Computed values

Calculations on alpha-MoTe$_{2}$ (uniaxially strained by +3.6% along [1$\bar{1}$00], zero transverse strain) with vdW-DF-cx yield a theoretical smallest direct gap of 0.877 eV. Experiment gives unstrained MoTe2 (P63/mmc) a smallest direct gap of 1.06 eV (spectroscopic ellipsometry).

Calculations on HfSiO$_{4}$ [Ima2] (uniaxial strain ε = -0.5% along [100]) with AM05 yield a theoretical smallest direct gap of 4.950 eV.

With HSE06@PBE, we obtain for NaLiTaNbO$_{6}$ [C2] ((100) biaxial strain, ε = +2%) a theoretical smallest direct gap of 5.913 eV.

Calculations on ordered Sn$_{0.25}$Si$_{0.75}$O$_{2}$ [C2] (at the lattice parameters of GeSi$_{3}$O$_{8}$) with HSE06@PBE yield a theoretical smallest direct gap of 5.401 eV.

Calculations on ordered Ge$_{0.25}$Si$_{0.75}$O$_{2}$ [P$\bar{4}$m2] with rev-vdW-DF2 yield a theoretical smallest direct gap of 4.601 eV.

Calculations on rock-salt MgSe [Fm-3m] with DFT (PBEsol) yield a theoretical smallest direct gap of 2.528 eV. When MgSe (zincblende, F-43m) is measured, the band gap is 4.0 eV.

With HSE06@PBE, we obtain for In$_{2}$GaAlS$_{6}$ [P$\bar{6}$m2] a theoretical smallest direct gap of 1.306 eV.

With PBE0, we obtain for GeSi3 [R3m] (+2.4% biaxial strain in the (0001) plane) a theoretical smallest direct gap of 1.820 eV.

With HSE06 hybrid DFT, we obtain for ZrTiO4 [Cmmm] a theoretical smallest direct gap of 3.785 eV. Experimentally, ZrTiO4 (alloy, Pbcn) has a band gap of 3.65 eV (diffuse reflectance at room temperature).

Calculations on Sc$_{7}$YN$_{8}$ [C2/m] with DFT (PBE) (remark: doubtful: the gap is so narrow that the bands may be crossed or inverted) yield a theoretical smallest direct gap of 0.829 eV.

With DFT (PBE), we obtain for a 2D form of AgBiCl$_{4}$ a theoretical smallest direct gap of 1.716 eV.

Calculations on TiO$_{2}$ [P3$_{2}$21] with DFT (PBEsol) yield a theoretical smallest direct gap of 3.516 eV. Measurements on TiO2 (anatase, I41/amd) find a smallest direct gap of 3.98 eV (experiment quoted from earlier work).

With HSE06@PBE, we obtain for monoclinic Ga$_{2}$O$_{3}$ ((100) biaxial strain, ε = +2%) a theoretical smallest direct gap of 3.910 eV. Measurements on unstrained Ga2O3 (β, C2/m) find a smallest direct gap of 4.9 eV (ARPES).

Calculations on PbSrTi$_{2}$O$_{6}$ [P4mm] (uniaxially strained by +3% along [110], zero transverse strain) with DFT (PBE) yield a theoretical smallest direct gap of 2.284 eV.

Calculations on ceria (CeO2) [Fm-3m] (+2% biaxial strain in the (111) plane) with r²SCAN0 yield a theoretical smallest direct gap of 4.715 eV. Experiment gives unstrained CeO2 (cubic fluorite, Fm-3m) a smallest direct gap of 3.27 eV (powder, UV-vis absorption).

With PW91, we obtain for LaLuO$_{2}$S [P3m1] a theoretical smallest direct gap of 2.777 eV.